DFT results

Compound; Symmetry; Case; Method; Result; observed
PtPdNi2Si4; Pm; +1.6% biaxial strain in the (001) plane; rev-vdW-DF2; calculated energy gap 0.00 eV; -
chalcopyrite CuInSe2; I-42d; -; PET-OMat-S (machine-learned potential); mean atomic volume 25.4 Å³/atom; volume = 24.24 Å³/atom (diffraction)
orthorhombic TiZrHf3N5; #44; ε_biax = +1.5% in the (001) plane; r2SCAN; "cell length a 3.218 angstrom; lattice parameter b 4.553 angstrom; c-axis length 15.71 angstrom; mass density 10.74 g cm⁻³; mean nearest-neighbor separation 2.230 angstrom; shortest Zr nearest-neighbour distance 2.255 angstrom"; -
MoTa4S10; -; freestanding sheet, strained +3.2% along both in-plane axes; PBE; WF 5.97 eV; -
In2PCl; P-6m2; -; HSE06@PBE; calculated minimum direct band gap 1.062 eV; -
hexagonal VWS2Se2; #187; -; PBE+D3(BJ); mean atomic volume 18.3 Å³/atom; -
KBr; Fm-3m; on the lattice of KI; LDA; "Hill-averaged shear modulus GH 6.10 GPa; polycrystalline Young's modulus (Hill) 13.79 GPa; C11 14.65 GPa; C12 2.02 GPa; C44 5.95 GPa"; "unstrained KBr (Fm-3m): C12 = 6 GPa (single crystal, diffuse X-ray scattering), C44 = 5.08 GPa (single crystal, 298 K); unstrained KBr (NaCl structure, Fm-3m): shear modulus = 7.86 GPa (polycrystal, 298 K, Voigt-Reuss-Hill average of single-crystal constants, from single-crystal elastic constants); unstrained KBr (NaCl type, Fm-3m): C11 = 34.5 GPa (single crystal, 298 K); unstrained KBr (cubic, Fm-3m): Young's modulus = 26.9 GPa (single crystal)"
trigonal SnGe7; #156; -; r2SCAN; calculated energy gap 0.00 eV; SnGe7 (alloy, Fd-3m): band gap = 0.46 eV (film, 295 K, photoluminescence peak)
Pb2SSe; P4/mmm; -2.4% biaxial strain in the (110) plane; LDA; calculated energy gap 0.00 eV; unstrained PbS0.5Se0.5 (alloy, Fm-3m): band gap = 0.33 eV (300 K)
cubic MnRbF3; -; ε_biax = +1% in the (001) plane; CHGNet 0.3.0 (machine-learned potential); "strain-induced change in total energy 1.146 meV per atom; mean in-plane stress σ∥ (positive = tensile) 1.079 GPa"; -
tetragonal ReWS6; #83; -; PBEsol; "mass density 5.759 g cm⁻³; mean nearest-neighbor separation 2.215 angstrom; cell length a 5.956 angstrom; c-axis length 4.571 angstrom; mean bond length between the W site and its 6 nearest neighbours 2.325 angstrom"; -
tetragonal NbTaTe8; #89; -; PBE; ΔHf -0.29 eV per atom; -